DFT results

Compound & Symmetry & System & Method & Remark & Average volume per atom [Å³ per atom] & experimental value \\
\hline
stannite-type Cu$_2$CdSnTe$_4$ & - & +1.6% strain applied along the [001] axis & MACE-MPA-0 (machine-learned potential) & - & 31 & - \\
ordered GeAs$_{0.25}$P$_{0.75}$ & I4mm, No. 107 & P = 6 GPa & r²SCAN & - & 17 & - \\
Cu2Sb-type MnAlGe & P4/nmm & +1% biaxial strain in the (110) plane & HSE06 & doubtful & 17 & unstrained MnAlGe (P4/nmm): volume 15.15 Å³/atom (diffraction) \\
H$_6$O$_2$ICl & R3m, No. 160 & - & HSE06+D3 & - & 14 & - \\
Ta$_3$Cr$_2$MoCo$_3$Pt$_3$ & P$\bar{1}$, No. 2 & - & PET-OMat-S (machine-learned potential) & - & 14 & - \\
CsKIn$_2$O$_2$ & Cm, No. 8 & - & HSE06 & - & 26 & - \\
Bi2SbAsSe2Te4 & Pm & - & optB86b-vdW & - & 31 & - \\
CuAu-type InMg & - & - & HISS & - & 23 & volume 23.03 Å³/atom (diffraction) \\
LiAgAl$_2$S$_4$ & I$\bar{4}$, No. 82 & - & PET-MAD-S 1.6 (machine-learned potential) & - & 21 & - \\
Sr$_3$Ca$_3$As$_4$P$_2$ & P$\bar{6}$2m, No. 189 & - & HSE06 & - & 28 & - \\
LaPtCu$_4$ & F$\bar{4}$3m, No. 216 & - & PBEsol & - & 15 & - \\
cubic Cu$_3$N & - & - & HISS & - & 14 & volume 13.87 Å³/atom (diffraction) \\